Computed values

- cadmoselite (cadmium selenide): optB88-vdW E_form -0.59 eV atom⁻¹ [experiment: formation enthalpy = -136 kJ/mol (α (hexagonal), 298 K)]
- Ca2N [R-3m]: rev-vdW-DF2 E_form -0.90 eV atom⁻¹
- Pb2MnO4 [P-421c]: r2SCAN+U (remark: in its own antiferromagnetic order) net spin moment 0.00 μ_B/atom
- KBaB5O9 [P21/c, #14], structure from r2SCAN relaxation: HISS calculated Eg (direct) 7.66 eV
- α-V2O5 [Pmmn], on the r2SCAN+rVV10 structure: r2SCANh calculated Eg (direct) 3.26 eV [experiment: smallest direct gap = 2.3 eV (powder, diffuse reflectance)]
- Bi2ZnB2O7 [Pba2]: vdW-DF2 E_form -1.99 eV atom⁻¹
- Tl2Hg3Te4 (thallium mercury telluride) [C2/c, #15], structure relaxed with r2SCAN+rVV10: CAM-B3LYP calculated Eg (direct) 3.61 eV [experiment: optical gap = 0.9 eV (at an unstated temperature)]
- niobium tin carbide MAX phase: vdW-DF-cx unit-cell parameter a 3.241 Å, cell length c 13.752 Å [experiment: a = 3.239, c = 13.87 Å (211 MAX phase, hexagonal, powder, 300 K, synchrotron XRD)]
- Sc5Sn3 intermetallic [P63/mcm, #193]: r2SCANh E_form -0.77 eV atom⁻¹
- Nd3Ga3Ge2O10S3 [P-62c], on the r2SCAN structure: r2SCAN with independent particles and HSE06's gap, where absorption reaches 1 per μm (remark: 4f levels left out) calculated Eg^opt 4.64 eV
- K3NaSn3Se8 (potassium sodium tin selenide) [P4/nbm, #125]: DFT (r2SCAN) E_form -0.92 eV atom⁻¹
- Sr2CdGe2OS6 [P-421m, #113]: r2SCAN+D3 volume 23.8 A^3/atom
- spinel ZFO [Fd-3m, #227]: rVV10 (remark: the same as without the splitting, since it is a metal in rVV10) frequency of the highest optical mode at Γ with LO–TO splitting 670 cm-1
- potassium metal (K) [Im-3m, #229]: PBE+D3 bulk modulus 4 GPa [experiment: bulk modulus = 3.1 GPa (bcc, 298 K)]
- TlHgCl3 (thallium mercury chloride) [Pnma, #62]: r2SCAN, corrected for spin-orbit coupling calculated electronic band gap 3.03 eV [experiment: band gap = 2.74 eV (single crystal, 292 K, optical absorption edge)]
- Ca3WO6 [P21/c]: rev-vdW-DF2 volume 12.9 A^3/atom [experiment: volume = 12.91 Å³/atom (diffraction)]
- Mg3Sb2 [P-3m1]: vdW-DF3-opt2 volume 26.1 A^3/atom [experiment: volume = 26.18 Å³/atom (diffraction)]
- FeSi-type osmium monosilicide: HSEsol calculated Eg (direct) 1.19 eV [experiment: band gap = 0.34 eV (cubic FeSi type, 300 K)]
- lithium tungsten oxide (Li2WO4) [R-3, #148]: DFT-PBEsol calculated Eg (direct) 5.19 eV
- alpha-potassium hydrogen difluoride [I4/mcm, #140]: optB88-vdW volume 13.3 A^3/atom [experiment: volume = 13.68 Å³/atom (diffraction)]
- calcite CaCO3 [R-3c]: BEEF-vdW polycrystalline shear modulus G 32.5 GPa, E (polycrystalline average) 84.5 GPa, isotropic Poisson's ratio 0.300, elastic constant C11 141 GPa, elastic constant C12 51.4 GPa, elastic constant C13 47.4 GPa [experiment: shear modulus = 32 GPa (calcite, 298 K, polycrystalline average), Young's modulus = 85 GPa (calcite), Poisson's ratio = 0.317 (calcite, 298 K, Hill average of single-crystal stiffnesses, ultrasonic pulse), C11 = 144.8 GPa (calcite, single crystal, 348 K), C12 = 55.78 GPa (calcite, single crystal, 300 K), C13 = 51.1 GPa (calcite)]
- SrCu2O2 [I41/amd]: hybrid DFT (HSE06) calculated electronic band gap 3.23 eV [experiment: band gap = 3.2 eV (p-type)]
- TiCoSn intermetallic [F-43m, #216]: DFT-PBE unit-cell parameter a 5.953 Å [experiment: a = 5.997 Å (C1_b half-Heusler, 298 K)]
- monoclinic chlorate of potash: LAK volume 16.3 A^3/atom [experiment: volume = 17.05 Å³/atom (diffraction)]